Within rev-vdW-DF2, PbSnSSe (Amm2) (+1.6% uniaxial strain along [100]) is found to have a volume of 26.6 Å^3/atom.

BiBrHg₂ (R3̄m) (at 2 GPa) was studied in DFT (PBE), where its volume equals 29.4 Å^3/atom.

Within DFT (PBE), Al₃N₈V₃ (R3̄m) (-3% biaxial strain in the (0001) plane) is found to have a volume of 9.5 Å^3/atom.

AsNa₃ (Fm3̄m) was studied in MACE-MPA-0 (machine-learned potential), where its volume equals 22.6 Å^3/atom. Experiment gives AsNa3 (P63/mmc) a volume of 25.17 Å³/atom (diffraction).

Within DFT (PBEsol), GeHf₂O₈Si (Pmmm) is found to have a volume of 10.7 Å^3/atom.

ordered In₀.₇₅Ga₀.₂₅N (Cm) (-2.4% biaxial strain in the (100) plane) was studied in DFT (PBEsol), where its volume equals 14.0 Å^3/atom.

Co₂Si₂Zr (I4/mmm) (-2% biaxial strain in the (110) plane) was studied in DFT (r2SCAN), where its volume equals 12.9 Å^3/atom.

Within non-SCC DFTB (tight binding), SiO2 (Fd-3m) (at 3 GPa) is found to have a volume of 15.9 Å^3/atom. In the lab, SiO2 (Fd-3m) at ambient pressure shows a volume of 15.04 Å³/atom (diffraction).